Computed values

* TlAgLi₂Cl₆ in R3, germanium incorporated on the thallium sublattice, 1 in 4: TASK theoretical maximum gap around the Fermi energy 3.142 eV, theoretical energy gap between occupied and unoccupied states 0.590 eV
* Ga$_{4}$Al$_{4}$N$_{7}$P in Pm: DFT-HSE06 theoretical maximum gap around the Fermi energy 0.761 eV, theoretical energy gap between occupied and unoccupied states 0.761 eV
* K$_{2}$PbSSe in P$\bar{1}$, Te replacing Se (Te$_{Se}$), sublattice concentration 1/6: HISS theoretical maximum gap around the Fermi energy 1.853 eV, theoretical energy gap between occupied and unoccupied states 1.853 eV
* FrRbSb3 in Fmmm: DFT-r2SCAN theoretical maximum gap around the Fermi energy 0.383 eV, theoretical energy gap between occupied and unoccupied states 0.383 eV
* Mn$_{2}$GeI$_{6}$ in P$\bar{3}$1m, neutral interstitial Cu atom (Cu$_{i}$), 27-atom simulation cell: DD-RSH-CAM (remark: not the ground state; doubtful: the step to a band edge, which was taken from another method's bands, may not hold here) theoretical maximum gap around the Fermi energy 2.358 eV, theoretical energy gap between occupied and unoccupied states 1.223 eV
* MoGa3 in P42/mnm, neutral H interstitial, 32-atom cell: DFT-HSE06 theoretical maximum gap around the Fermi energy 0.402 eV, theoretical energy gap between occupied and unoccupied states 0.000 eV
* Mg$_{3}$Cd$_{3}$Se$_{2}$Te$_{4}$ in P3m1, In replacing Mg (In$_{Mg}$) (site 2 of 3), sublattice concentration 1/9: DFT-PBEsol theoretical maximum gap around the Fermi energy 0.749 eV, theoretical energy gap between occupied and unoccupied states 0.000 eV
* LaY$_{3}$Sc$_{4}$O$_{12}$ in Pm, Pb replacing Sc (Pb$_{Sc}$) (site 2 of 2), sublattice concentration 1/8: DD-r2SCANH theoretical maximum gap around the Fermi energy 2.172 eV, theoretical energy gap between occupied and unoccupied states 1.568 eV, net μ$_{spin}$ per cell 1 μ_B, highest spin magnetic moment among all atomic sites 0.226 μ_B
* Ca3ZnO4 in Pmn21, N substituting for O (site 3 of 3), 1 in 16: DFT-r2SCAN theoretical maximum gap around the Fermi energy 1.351 eV, theoretical energy gap between occupied and unoccupied states 1.167 eV
* ordered Cd$_{0.25}$Zn$_{0.75}$O in P$\bar{4}$3m, S replacing O (S$_{O}$), sublattice concentration 1/16: DFT-r2SCAN theoretical maximum gap around the Fermi energy 0.730 eV, theoretical energy gap between occupied and unoccupied states 0.730 eV; vs observed: Cd0.25Zn0.75O (alloy, P63mc): band gap 2.46 eV (film, near-band-edge luminescence)
* MgGeAs$_{2}$ in I$\bar{4}$2d, Be replacing Mg (Be$_{Mg}$), sublattice concentration 1/10: DFT (LDA) theoretical maximum gap around the Fermi energy 0.618 eV, theoretical energy gap between occupied and unoccupied states 0.618 eV
* ordered ZnSe$_{0.5}$Te$_{0.5}$ in P3m1, neutral Zn vacancy (V$_{Zn}$) (site 6 of 8), 48-atom simulation cell: DFT-r2SCAN theoretical maximum gap around the Fermi energy 0.865 eV, theoretical energy gap between occupied and unoccupied states 0.000 eV; vs observed: undoped ZnSe0.5Te0.5 (alloy, F-43m): band gap 2.3 eV
* ordered Mg$_{0.5}$Hg$_{0.5}$S in I$\bar{4}$2d: DFT-HSE06 theoretical maximum gap around the Fermi energy 2.260 eV, theoretical energy gap between occupied and unoccupied states 2.260 eV
* ordered ZnS$_{0.75}$Te$_{0.25}$ in R3m: SCAN+rVV10 theoretical maximum gap around the Fermi energy 0.568 eV, theoretical energy gap between occupied and unoccupied states 0.568 eV
* Cs$_{2}$SeF$_{4}$Cl$_{2}$ in I4/m, O replacing Cl (O$_{Cl}$), sublattice concentration 1/8: DFT-PBEsol theoretical maximum gap around the Fermi energy 2.404 eV, theoretical energy gap between occupied and unoccupied states 0.471 eV
* LiTaF$_{6}$ in R$\bar{3}$: DFT-PBEsol theoretical maximum gap around the Fermi energy 6.263 eV, theoretical energy gap between occupied and unoccupied states 6.263 eV